First-principles data

We ran DFT-HSE06 on Ce₂N₂Se (space group #164) (-1% biaxial strain in the (0001) plane) and found that its calculated VBM–CBM gap is 1.96 eV.
When Föppl-structure lithium peroxide (-1% uniaxial strain along [11-20]) is calculated with DFT-PBEsol, the calculated VBM–CBM gap is 2.09 eV. Experimentally, unstrained LiO (P63/mmc) has an optical gap of 3.0 eV (powder, 295 K, UV/Vis diffuse reflectance).